{"formula": "C7H6CuN4", "sg": "Cmcm", "xc": "r2SCAN+rVV10", "shear modulus μ [GPa]": 9.4, "Young's modulus E [GPa]": 25.1, "ν": 0.34, "ρ [g/cm³]": 1.84, "bulk modulus [GPa]": 21.4, "A_U": 4.4}
{"formula": "CoRh2Sn", "sg": "I4/mmm", "xc": "r2SCAN with spin–orbit coupling", "magnetic anisotropy constant K [MJ/m³]": 1.27, "magnetocrystalline anisotropy energy [meV per magnetic atom]": 0.46, "magnetocrystalline anisotropy field μ₀H_A [T]": 5.9, "κ (magnetic hardness)": 2.36, "BH_max limit [kJ/m³]": 57, "magnetic polarization J (spin only) [T]": 0.54, "expt.": "saturation moment per atom = 0.61 μB"}
{"formula": "CuNiZr4", "sg": "Cmmm", "xc": "r2SCAN meta-GGA", "heat of formation [eV per atom]": -0.2}
{"formula": "B2K3O6Pu", "sg": "C2/m", "xc": "r2SCAN+U", "distance to the convex hull [meV atom⁻¹]": 0.0, "ρ [g/cm³]": 4.32}